DFT results

CoPt2O6 (P-31m, #162), (11-20) surface, film 10.2 angstroms in thickness by HSE06 → ionization potential 6.9 eV
K2YO6I (Fm-3m, #225) by HSE12 → theoretical band gap 5.0 eV
CuNi3V4O14 (P1, #1) by AM05 → net moment 0.3 μB per atom
antifluorite Li2O, substitutional P on the O site, substituted fraction x = 1/16 by PBEsol → net spin moment of the cell 1 μB, largest spin moment on one atom 0.377 μB
Sc2NiAl4Ge2 (I4/mmm, #139), (101) surface, film 7.8 angstroms in thickness by r²SCAN → work function 4.2 eV
CuSnSbSe3 (P2_1/m, #11), (110) surface, film 10.7 angstroms in thickness by HISS (remark: doubtful: it includes the strain energy of another functional's geometry) → surface energy 0.1 J/m²
W2B3 (Imm2, #44) by RPA@r2SCAN → energy of formation -0.3 eV per atom
Ga5NP3As (R3m, #160), (11-20) surface, film 5.6 angstroms in thickness by HISS → theoretical smallest direct gap 1.491 eV
MgB7 (Imma, #74), substitutional Ga on the B site (site 5 of 5), substituted fraction x = 1/56 by BEEF-vdW → theoretical widest gap near the Fermi level 1.292 eV, theoretical gap between filled and empty levels 1.292 eV [experiment: undoped MgB7 (Imma): band gap = 1.9 eV (single crystal, UV-vis spectroscopy)]
TiAl3-type VPt3, substitutional In on the vanadium site, substituted fraction x = 1/9 by PBEsol → substitution energy 0.7 eV
Cu2HgSiS2Se2 (C2, #5), neutral S vacancy, 32-atom supercell, referenced to the pure elements by PBEsol → defect formation energy 2.0 eV
YRh7 (Fm-3m, #225), neutral Y vacancy, 32-atom supercell, Y-rich conditions by r²SCAN → defect formation energy 3.4 eV
In2Ga3AlAs6 (P-4m2, #115), substitutional Hg on the Ga site (site 2 of 2), substituted fraction x = 1/6 by r²SCAN → lattice constant a 4.116 Å, lattice constant c 17.72 Å, mean distance from the doped site to its 4 nearest neighbours 2.616 Å, change in volume per atom 1.707 %
TiAu2Cu (P4/mmm, #123), (110) surface, film 4.2 angstroms in thickness by HSE06 (remark: doubtful: it includes the strain energy of another functional's geometry) → surface energy 1.3 J/m²
NbRhNi2 (Pmmn, #59), (001) surface, film 13.8 angstroms in thickness by HSE06 (remark: doubtful: it includes the strain energy of another functional's geometry) → surface energy 2.8 J/m²
Hf4ZrS5Se5 (Cm, #8), 2D sheet, thickness 1 layer by r2SCAN+D3(BJ) → cleavage energy 0.3 J/m²